First-principles data

Formula; Symmetry; Method; Result; experimental value
barium tellurite; P2_1/m; HSE; calculated minimum direct band gap 3.64 eV; smallest direct gap 3.8 eV (powder, diffuse reflectance)
ScSbO3; Pnma; HSE; calculated minimum direct band gap 3.55 eV; -
Zn3Tl2O4; C2/c; HSE; calculated minimum direct band gap 2.87 eV; -
monoclinic aluminum niobate; -; r²SCAN; calculated minimum direct band gap 4.27 eV; -
YBaI5; P2_1/m; HSE; calculated minimum direct band gap 3.13 eV; -
tantalum oxyphosphate; P4/nmm; GGA-PBEsol; calculated minimum direct band gap 4.27 eV; -
BaAg2O4; I4_1/amd; r²SCAN; calculated minimum direct band gap 1.58 eV; -
Na8O5; P4/mmm; r²SCAN; calculated minimum direct band gap 1.99 eV; -
brannerite-type cadmium metavanadate; C2/m; HSE; calculated minimum direct band gap 3.68 eV; -
perovskite TaThN3; -; r²SCAN; calculated minimum direct band gap 0.40 eV; -
potassium pentafluoroantimonate(III); Cmcm; HSE; calculated minimum direct band gap 6.24 eV; -
In2BaTe4; Cccm; HSE; calculated minimum direct band gap 1.84 eV; -
NiZnF6; R-3; HSE; calculated minimum direct band gap 3.72 eV; -
AsI3; R-3; HSE06+D3; "calculated minimum direct band gap 2.85 eV; density 5.30 g/cc; decomposition energy ΔE_d (compound minus competing phases) -75 meV atom⁻¹"; density 4.73 g/cm³ (hexagonal, 298 K)
B2 potassium iodide; -; r2SCAN+rVV10; calculated minimum direct band gap 4.34 eV; KI (rocksalt, Fm-3m): band gap 6.0 eV
ScYS3; Pnma; HSE; calculated minimum direct band gap 2.93 eV; -